crystal & symmetry & system & functional & remark & top zone-centre optical mode [cm^-1] & experiment \\
\hline
monoclinic FrBrCl & C2/m, no. 12 & external pressure of 4 GPa & DFT-r2SCAN & without LO-TO splitting & 262 & - \\
ZrSnGe2O8 & Imm2 & - & DFT-PBEsol & without LO-TO splitting & 811 & - \\
monoclinic Cd₃PBrI₂ & Pm, no. 6 & lattice fixed to that of Cd₃PClI₂ & DFT-PBEsol & without LO-TO splitting & 352 & - \\
hexagonal silver hydride & P6₃/mmc, no. 194 & - & PET-OMAD-S (machine-learned potential) & without LO-TO splitting & 924 & - \\
BaS & P63/mmc & - & DFT-PBEsol & without LO-TO splitting & 250 & BaS (Fm-3m): highest zone-centre phonon 150 cm⁻¹ (infrared reflection TO mode) \\
tetragonal SrAg₂Al₂ & I4/mmm, no. 139 & - & WC & without LO-TO splitting & 321 & - \\
ZrPt2S2Se4 & C2/m & on the lattice of ZrSn2S2Se4 & rVV10 & without LO-TO splitting & 300 & - \\
Cs3RbAu2As2 & Pm & - & MACE-MPA-0 (machine-learned potential) & doubtful: it relaxed to a cell whose proportions differ from the given one's by over 8%; without LO-TO splitting & 196 & - \\
rhombohedral In₃AlP₃Bi & R3m, no. 160 & - & PET-OMAD-S (machine-learned potential) & without LO-TO splitting & 369 & - \\
cubic Cs₂KMoI₆ & Fm3̄m, no. 225 & - & MACE-MPA-0 (machine-learned potential) & without LO-TO splitting & 178 & - \\
orthorhombic ZrTa₂MoB₄ & Pmm2, no. 25 & - & DFT-PBEsol & without LO-TO splitting & 694 & - \\
V2MoCu & P4/mmm & - & DFT-PBEsol & without LO-TO splitting & 293 & - \\
trigonal SrPtWO₆ & P312, no. 149 & - & DFT-PBEsol & without LO-TO splitting & 746 & - \\
hexagonal SrMgGa₄ & P6̄m2, no. 187 & - & DFT-HSE06 & without LO-TO splitting & 210 & - \\
rhombohedral BiScF₆ & R3̄, no. 148 & - & PET-MAD-S 1.6 (machine-learned potential) & without LO-TO splitting & 588 & - \\
cubic IrNi & Pm3̄m, no. 221 & lattice fixed to that of IrAl & HSE12 & doubtful; without LO-TO splitting & 220 & - \\